{"compound": "Ir2Te", "space_group": "P6_3/mmc", "method": "r2SCAN meta-GGA", "volume [Å³/atom]": 18.6}
{"compound": "MoNiAl2", "space_group": "Fm-3m", "system": "+1% biaxial strain in the (001) plane", "method": "MACE-MPA-0 (machine-learned potential)", "volume [Å³/atom]": 13.3}
{"compound": "SrCaAl", "space_group": "P4/nmm", "method": "AM05", "volume [Å³/atom]": 34.8}
{"compound": "IrAgCuAl", "space_group": "F-43m", "method": "r2SCAN meta-GGA", "volume [Å³/atom]": 14.0}
{"compound": "Cu3AsTe4", "space_group": "I-42m", "method": "vdW-DF-cx", "volume [Å³/atom]": 26.3}
{"compound": "Y2IrSi", "space_group": "Amm2", "method": "HISS", "volume [Å³/atom]": 22.0}
{"compound": "LaLuScAu3", "space_group": "I4/mmm", "method": "MACE-MPA-0 (machine-learned potential)", "volume [Å³/atom]": 22.7}
{"compound": "InGaBAlP4", "space_group": "Pm", "method": "DFT (PBEsol)", "volume [Å³/atom]": 19.0}
{"compound": "InAl2PSb2", "space_group": "P3m1", "method": "DFT (PBEsol)", "volume [Å³/atom]": 27.8}
{"compound": "NaAsSe2", "space_group": "R3m", "method": "HSE06 hybrid DFT", "volume [Å³/atom]": 23.1, "experiment": "NaAsSe2 (Pc): volume 25.47 Å³/atom (100 K, diffraction)"}
{"compound": "Mg2ZnN2", "space_group": "I4/mmm", "system": "P = 4 GPa", "method": "DFT (PBEsol)", "volume [Å³/atom]": 11.5}
{"compound": "BaAgCu", "space_group": "P-6m2", "method": "DFT (PBEsol)", "volume [Å³/atom]": 25.9}
{"compound": "Hf2C", "space_group": "R-3m", "method": "DFT-LDA", "volume [Å³/atom]": 15.6}
{"compound": "HfInS", "space_group": "P4/nmm", "method": "rev-vdW-DF2", "volume [Å³/atom]": 20.0}
{"compound": "beryllium arsenide", "space_group": "P6_3/mmc", "method": "DFT (PBEsol)", "volume [Å³/atom]": 15.2}
{"compound": "Sr6AlFeO2", "space_group": "Fm-3m", "system": "uniaxial strain ε = -1% along [111]", "method": "DFT (PBEsol)", "volume [Å³/atom]": 26.0}